DFT results

compound; symmetry; system; method; remark; calculated band gap [eV]; observed
CoSe; -; freestanding sheet, untwisted bilayer, Se facing a hollow of the other layer; HSE06; -; 0.0; -
SnSeS; I212121; (1+1) SL; evGW@r2SCAN; doubtful: the k-mesh, or the interpolation on it, may be too coarse; 3.4; SnSeS (alloy, P-3m1): band gap = 1.59 eV (nanostructure, diffuse reflectance)
Nb2SeS; Pmm2; 1 + 1 superlattice; LDA; -; 0.0; -
Mn2SSe2; -; freestanding sheet, two monolayers stacked with a 180° twist, selenium above sulfur; SOGGA; -; 0.0; -
AgAuIn4; P-6m2; (3+3) SL; SOGGA; -; 0.0; -
Mn4Fe2AlGa; Pmmm; 1 + 1 superlattice; HSE06; -; 0.0; -
ordered IrSn0.5Ge0.5; P-6m2; (1+1) SL; HSE06; -; 0.0; -
2H-AgGaO2; P63/mmc; -; HSE06; -; 2.1; AgGaO2 (α, delafossite, R-3m): band gap = 2.38 eV
A-type Y2O3; P-3m1; -; LDA; -; 4.1; Y2O3 (Ia-3): band gap = 5.6 eV (approximate value)
CsBaSb; P63/mmc; -; vdW-DF-C09; -; 0.5; -
Ce2IrPtSi2; Imm2; 1 + 1 superlattice; PBEsol; -; 0.0; -
IrCoSi; P4/nmm; -; r2SCAN; -; 0.0; -
Mn2FeIr2CoAl2; P-4m2; -; r2SCAN+rVV10; -; 0.0; -
Zr4CoRh; P4/mmm; (1+1) SL; PBEsol+DMFT; -; 0.0; -
TiGeO4; P21; (2+2) SL; LDA; -; 3.9; -
NaCdInS3; Cm; -; PBEsol; -; 1.2; -
chalcopyrite AgGaS2; I-42d; -; r2SCAN; -; 1.5; band gap = 2.55 eV (chalcopyrite)
SrCaIr2O6; Amm2; (1+1) SL; HSEsol; -; 0.0; -
Au3Sn; Imm2; -; r2SCAN; -; 0.0; -
SnPbSb2O4Cl2; Amm2; -; PBE0@PBE; -; 3.4; -